Simulation summary

[r2SCAN] copper selenide Cu3Se2 (space group P-421m): density of states within about 0.2 eV of the Fermi energy = 0.843 states/eV per atom
[GW (G0W0@PBE)] SnSi2 (space group I-4m2), -2.25% biaxial strain in the (001) plane (remark: doubtful: the step to a band edge, which was taken from another method's bands, may not hold here): theoretical band gap = 0.60 eV
[HSE06] WPBr, two-dimensional crystal (remark: doubtful): CBM depth below vacuum = 5.51 eV
[PBEsol] MnS, sheet: total magnetic moment per atom = 0.56 μB per atom
[PBE] beta1-Ni3Si: mean magnitude of the group velocity on the Fermi surface = 1.632 10⁵ m/s
[Stillinger-Weber (force field)] CdZn3Se3Te (space group Pmm2): VRH shear modulus G = 30.68 GPa, Young's modulus (Voigt–Reuss–Hill average) = 79.83 GPa
[LDA] β-InSe (space group P63/mmc), +0.8% biaxial strain parallel to (0001) (remark: without LO-TO splitting): highest optical phonon frequency at Γ = 226 cm-1 [lab value: unstrained InSe (P63/mmc): highest zone-centre phonon = 227 cm⁻¹ (micro-Raman at room temperature)]
[PBE+D3(BJ)] HfCSi2Te8 (space group P3m1): density of states within about 0.4 eV of the Fermi energy = 0.630 states/eV per atom